LaZnNiGe₂ [I4̄m2] was studied in DFT-LDA (remark: doubtful: it includes the strain energy of another functional's geometry), where its formation energy equals -0.64 eV per atom. Within DFT-LDA, M'-yttrium orthotantalate [P2/c] (remark: doubtful: it includes the strain energy of another functional's geometry) is found to have a formation energy of -3.64 eV per atom. As measured, it has a formation enthalpy of -2067 kJ/mol (M' monoclinic, powder, 298 K, oxide melt solution calorimetry with literature oxide enthalpies). Within revTPSS, PoGa2Se4 [I4/m] (remark: doubtful: it includes the strain energy of another functional's geometry) is found to have a formation energy of -0.48 eV per atom. La₄NiPt₅Mn₂Si₈ [Fmm2] was studied in HSE06 hybrid DFT, where its formation energy equals -1.07 eV per atom. SrCa₅SSe₃Te₂ [Cm] was studied in r2SCAN meta-GGA, where its formation energy equals -2.17 eV per atom. Within DFT (PBEsol), KSbSSe [Cm] is found to have a formation energy of -0.70 eV per atom. Within TM, Sr₃CaRu₂O₉ [P2₁/c] (remark: not the ground state; doubtful: it includes the strain energy of another functional's geometry) is found to have a formation energy of -2.21 eV per atom. InAl3AsSb3 [Cm] was studied in DFT-LDA (remark: doubtful: it includes the strain energy of another functional's geometry), where its formation energy equals -0.21 eV per atom. Within AM05, Sc₄P₃Se [Pm3̄m] (remark: doubtful: it includes the strain energy of another functional's geometry) is found to have a formation energy of -1.63 eV per atom. Within HSE06 hybrid DFT, rutile-type ruthenia (remark: doubtful: it includes the strain energy of another functional's geometry) is found to have a formation energy of -0.98 eV per atom. In experiments on it, the formation enthalpy is -305.1 kJ/mol (298 K, Kubaschewski thermochemical tables). RhPtNiGa [F4̄3m] was studied in PET-OMat-S (machine-learned potential), where its formation energy equals -0.36 eV per atom. Within DFT (PBEsol), CoNiB₂ [C2/m] is found to have a formation energy of -0.38 eV per atom. Zr₁₂C₆AsP₂Se₃ [P6̄2m] was studied in r2SCAN+SOC, where its formation energy equals -1.33 eV per atom. ordered Ba₁.₅Sr₀.₅Pt₄GeSb₃ [Fmm2] was studied in r2SCAN meta-GGA, where its formation energy equals -0.87 eV per atom. Within r2SCAN meta-GGA, CaMg₂Cu₄ [I4/mmm] is found to have a formation energy of -0.05 eV per atom. Within BLYP, Pt₃Pd₂Zn₄ [P3̄m1] (remark: doubtful: it includes the strain energy of another functional's geometry) is found to have a formation energy of -0.45 eV per atom. Within DFT (PBEsol), Fe2Sn3Pb [Fmm2] is found to have a formation energy of 0.04 eV per atom. Zn₃CuSn₃SiP₈ [C2] was studied in PET-MAD-S 1.6 (machine-learned potential), where its formation energy equals -0.24 eV per atom. Within DFT (PBEsol), ordered Cs₀.₅Rb₀.₅Na₂As₀.₂₅P₀.₇₅ [Fmm2] is found to have a formation energy of -0.30 eV per atom. Ca₂SnSe₄ [Pbam] was studied in r2SCAN meta-GGA, where its formation energy equals -1.46 eV per atom. ordered Ta₁.₅Nb₂.₅Si₃ [Amm2] was studied in r2SCAN meta-GGA, where its formation energy equals -0.36 eV per atom. Within MACE-MPA-0 (machine-learned potential), Li₂RuSnO₆ [Pnn2] is found to have a formation energy of -1.55 eV per atom. Within HSE06 hybrid DFT, Mg2C [P-3m1] is found to have a formation energy of 0.57 eV per atom. Within PET-OMat-S (machine-learned potential), Y₂C₃N₆ [C2/m] is found to have a formation energy of -0.90 eV per atom.